compound  symmetry  system  functional  remark  result  experiment
GdCu4Ga8  #69  -  PBE+U  -  lattice constant a 5.270 angstrom; unit-cell edge length b 12.56 angstrom; unit cell dimension c 12.62 angstrom  -
TiTaNbN3  #156  -  DFT (r2SCAN)  -  lattice constant a 3.054 angstrom; unit cell dimension c 7.672 angstrom; ρ 9.747 g/cc; avg. NN distance rNN 2.157 angstrom  -
NiAl2  #164  uniaxial strain ε = -0.8% along [0001]  DFT (PBEsol)  -  lattice constant a 2.786 angstrom; unit cell dimension c 5.999 angstrom; ρ 4.639 g/cc; avg. NN distance rNN 2.446 angstrom; shortest Al–neighbor distance in the first coordination shell 2.446 angstrom; maximum distance from Al to its first-shell neighbors 2.446 angstrom  -
YNi4B  #191  -  DFT (PBEsol)  -  lattice constant a 4.915 angstrom; unit cell dimension c 6.877 angstrom; ρ 7.721 g/cc; avg. NN distance rNN 2.229 angstrom  -
ordered Mg0.8Zn0.2O  #166  uniaxial strain ε = -0.5% along [0001]  DFT (PBEsol)  -  lattice constant a 2.991 angstrom; unit cell dimension c 36.34 angstrom; ρ 4.292 g/cc; avg. NN distance rNN 2.104 angstrom; shortest O–neighbor distance in the first coordination shell 2.091 angstrom; maximum distance from O to its first-shell neighbors 2.133 angstrom  -
MoFe2B4  Immm  +0.75% uniaxial strain along [001]  DFT (PBEsol)  -  lattice constant a 2.960 angstrom; unit-cell edge length b 3.053 angstrom; unit cell dimension c 12.60 angstrom; ρ 7.318 g/cc; avg. NN distance rNN 1.938 angstrom; shortest Mo–neighbor distance in the first coordination shell 2.321 angstrom  MoFe2B4 (Immm): a = 2.987, b = 3.097, c = 12.75 Å (single crystal, 293 K, single-crystal X-ray diffraction, on the paper's own axes)
Bi2TeI  #166  -  PBE+D3(BJ)  -  lattice constant a 4.395 angstrom; unit cell dimension c 52.52 angstrom; ρ 7.627 g/cc; avg. NN distance rNN 3.107 angstrom; shortest I–neighbor distance in the first coordination shell 3.278 angstrom; maximum distance from I to its first-shell neighbors 3.278 angstrom  a = 4.38 Å (XRD)
BiSbTe3  Cm  -  r2SCAN+D3(BJ)  -  lattice constant a 20.95 angstrom; unit-cell edge length b 4.335 angstrom; unit cell dimension c 14.44 angstrom; ρ 6.994 g/cc; avg. NN distance rNN 3.045 angstrom; angle β between the conventional lattice vectors a and c 129.2 deg  -
MnSe  #194  -  DFT (PBEsol)  -  lattice constant a 3.679 angstrom; unit cell dimension c 6.046 angstrom; ρ 6.274 g/cc; avg. NN distance rNN 2.607 angstrom; shortest Se–neighbor distance in the first coordination shell 2.607 angstrom; maximum distance from Se to its first-shell neighbors 2.607 angstrom  a = 3.87, c = 6.3 Å (NiAs type, powder, 4.2 K, neutron diffraction); MnSe (α, NaCl type, Fm-3m): density 5.456 g/cm³ (X-ray lattice constant)
SrZn2N2  #10  uniaxial strain ε = -1.6% along [100]  DFT (r2SCAN)  -  lattice constant a 4.008 angstrom; unit-cell edge length b 3.411 angstrom; unit cell dimension c 5.635 angstrom; ρ 5.546 g/cc; avg. NN distance rNN 2.091 angstrom; shortest Sr–neighbor distance in the first coordination shell 2.632 angstrom  -
NbWS4  -  sheet  DFT (PBEsol)  -  lattice constant a 3.231 angstrom; unit-cell edge length b 5.609 angstrom; avg. NN distance rNN 2.411 angstrom; z_max − z_min of the atomic positions 3.132 angstrom; shortest Nb–neighbor distance in the first coordination shell 2.437 angstrom; maximum distance from Nb to its first-shell neighbors 2.461 angstrom  -
Mn2Fe4HgGe  R-3m  -  DFT (PBE)  not the ground state  lattice constant a 4.154 angstrom; average distance from the Fe site to its first coordination shell 2.675 angstrom  -
HfZrCu2Si4  P4mm  +2% biaxial strain in the (001) plane  DFT (PBE)  -  lattice constant a 3.774 angstrom; unit cell dimension c 8.873 angstrom; ρ 6.691 g/cc; avg. NN distance rNN 2.580 angstrom; shortest Hf–neighbor distance in the first coordination shell 2.781 angstrom; maximum distance from Hf to its first-shell neighbors 2.988 angstrom  -
ordered Cd2Sn0.25Si0.25Ge0.5  #139  -  DFT-LDA  -  lattice constant a 6.572 angstrom; unit cell dimension c 12.39 angstrom; ρ 7.390 g/cc; avg. NN distance rNN 2.742 angstrom  -
MoWS4  P-6m2  -1% biaxial strain in the (0001) plane  PBE+D3(BJ)  -  lattice constant a 3.119 angstrom; unit cell dimension c 12.14 angstrom; ρ 6.622 g/cc; avg. NN distance rNN 2.397 angstrom; shortest W–neighbor distance in the first coordination shell 2.401 angstrom; maximum distance from W to its first-shell neighbors 2.401 angstrom  -
CaB2SnO6  #148  -  DFT (PBE)  -  lattice constant a 4.919 angstrom; unit cell dimension c 16.35 angstrom; ρ 4.019 g/cc; avg. NN distance rNN 1.559 angstrom  a = 4.86, c = 15.95 Å, density 4.2 g/cm³ (nordenskiöldine, dolomite type, natural mineral)
ordered Zr0.5Ti0.5Ge0.5Si1.5  #5  biaxial ε∥ = -1%, (001) plane  DFT-LDA  -  lattice constant a 4.890 angstrom; unit-cell edge length b 8.354 angstrom; unit cell dimension c 5.007 angstrom; ρ 5.500 g/cc; avg. NN distance rNN 2.588 angstrom; shortest Si–neighbor distance in the first coordination shell 2.570 angstrom  -
ordered CdS0.8Se0.2  #44  uniaxial strain ε = -2.4% along [001]  DFT (PBEsol)  -  lattice constant a 4.203 angstrom; unit-cell edge length b 21.02 angstrom; unit cell dimension c 5.738 angstrom; ρ 5.039 g/cc; avg. NN distance rNN 2.532 angstrom; shortest Se–neighbor distance in the first coordination shell 2.615 angstrom  -
V3Sb2  #166  -  DFT (r2SCAN)  -  lattice constant a 5.491 angstrom; unit cell dimension c 20.45 angstrom; ρ 7.394 g/cc; avg. NN distance rNN 2.654 angstrom  a = 5.551, c = 20.35 Å (Fe3Sn2 type, X-ray diffraction), density 7.27 g/cm³ (Fe3Sn2 type, X-ray density, X-ray diffraction)
HfSnSe4  P4/mmm  -  DFT (r2SCAN)  -  lattice constant a 4.633 angstrom; unit cell dimension c 6.902 angstrom; ρ 6.873 g/cc; avg. NN distance rNN 2.829 angstrom; shortest Sn–neighbor distance in the first coordination shell 2.984 angstrom; maximum distance from Sn to its first-shell neighbors 2.984 angstrom  -
HfZrTi2Si4  Pmmm  at 12 GPa  DFT (r2SCAN)  -  lattice constant a 3.689 angstrom; unit-cell edge length b 4.211 angstrom; unit cell dimension c 7.622 angstrom; ρ 6.701 g/cc; avg. NN distance rNN 2.647 angstrom; shortest Hf–neighbor distance in the first coordination shell 2.643 angstrom  -
diamond cubic Si  #227  -  DFT (PBEsol)  -  lattice constant a 5.432 angstrom; ρ 2.328 g/cc; avg. NN distance rNN 2.352 angstrom  a = 5.42 Å (diamond, 290 K), density 2.35 g/cm³ (diamond structure)
Ba2LaTaO6  #12  biaxial ε∥ = +2%, (001) plane  DFT (PBEsol)  -  lattice constant a 10.70 angstrom; unit-cell edge length b 6.184 angstrom; unit cell dimension c 6.114 angstrom; ρ 7.033 g/cc; avg. NN distance rNN 2.177 angstrom; shortest Ta–neighbor distance in the first coordination shell 2.006 angstrom  -
FeCoNi2B2  #42  uniaxial strain ε = -1.2% along [010]  DFT (PBEsol)  -  lattice constant a 4.181 angstrom; unit-cell edge length b 6.953 angstrom; unit cell dimension c 6.991 angstrom; ρ 8.295 g/cc; avg. NN distance rNN 2.105 angstrom; shortest Co–neighbor distance in the first coordination shell 2.108 angstrom  -